First-principles data

Calculations on NaLiZnO2 in P3m1 with LDA yield an atomic volume of 10.3 A^3/atom.
Calculations on CuAuZnSnSe₄ in I-4 with HSE06 yield an atomic volume of 24.8 A^3/atom.
Calculations on Li₂O in Fm-3m ([001] axis strained uniaxially by +1.5%) with BEEF-vdW yield an atomic volume of 8.4 A^3/atom. Experimentally, unstrained Li2O (Fm-3m) has a volume of 8.18 Å³/atom (diffraction).
With r2SCAN, we obtain for KH₂N in P2₁/m an atomic volume of 13.0 A^3/atom. Experiment gives it a volume of 13.86 Å³/atom (diffraction).
With BEEF-vdW, we obtain for NaScO₂ in P6₃/mmc an atomic volume of 12.2 A^3/atom. In the lab, NaScO2 (R-3m) shows a volume of 11.77 Å³/atom (diffraction).
Calculations on 2H-AgAlO₂ with LDA yield an atomic volume of 10.7 A^3/atom. Experiment gives AgAlO2 (P63/mmc) a volume of 11.09 Å³/atom (diffraction).
With MS2, we obtain for CaAuGaAl₂ in I4mm an atomic volume of 19.8 A^3/atom.
Calculations on Au₂Sn in Cmc2₁ with PET-OMat-S (machine-learned potential) yield an atomic volume of 21.4 A^3/atom.
With PET-MAD-S 1.6 (machine-learned potential), we obtain for Cu2CdGeS2Te2 in Fmm2 an atomic volume of 24.0 A^3/atom.
Calculations on Ga₄As₂PSb in I-4 with r2SCAN yield an atomic volume of 23.5 A^3/atom.
With r2SCAN+D3(BJ)-ATM, we obtain for Ca2YAgSe4 in P2/m an atomic volume of 24.7 A^3/atom.
With vdW-DF2, we obtain for CsNbO₃ in R3m an atomic volume of 16.8 A^3/atom. As measured, CsNbO3 (P21/c) has a volume of 18.67 Å³/atom (diffraction).
With HSEsol, we obtain for PtNi₅ in Cmmm an atomic volume of 11.7 A^3/atom.
Calculations on Li2SnPbBr6 in Pm with HSE06 yield an atomic volume of 33.7 A^3/atom.
With SG4, we obtain for Ba₂IrO₄ in I4/mmm (+0.5% (110) biaxial strain) an atomic volume of 15.1 A^3/atom.
Calculations on Al3PSb2 in P3m1 with AM05 yield an atomic volume of 26.3 A^3/atom.
With HSE06, we obtain for In₃GaPSb₃ in R3m an atomic volume of 31.1 A^3/atom.
With r2SCAN, we obtain for Zr₆PdSb in Pm-3 an atomic volume of 21.3 A^3/atom.
Calculations on HfMoN₂ in P-6m2 with PBEsol yield an atomic volume of 12.4 A^3/atom.
With HSE06, we obtain for ZnCd₅Se₆ in C2 an atomic volume of 24.8 A^3/atom.
Calculations on HfTaCu in P4/nmm with MS-PBEl yield an atomic volume of 16.9 A^3/atom.
Calculations on 3C-AlN ([110] axis strained uniaxially by -1%) with HSE06 yield an atomic volume of 10.3 A^3/atom. In the lab, unstrained AlN (P63mc) shows a volume of 10.43 Å³/atom (diffraction).
Calculations on EuSb₂O₄I in P4/mmm with PBEsol yield an atomic volume of 17.2 A^3/atom.
With GFN1-xTB (tight binding), we obtain for AuAl3P4 in P3m1 an atomic volume of 21.4 A^3/atom.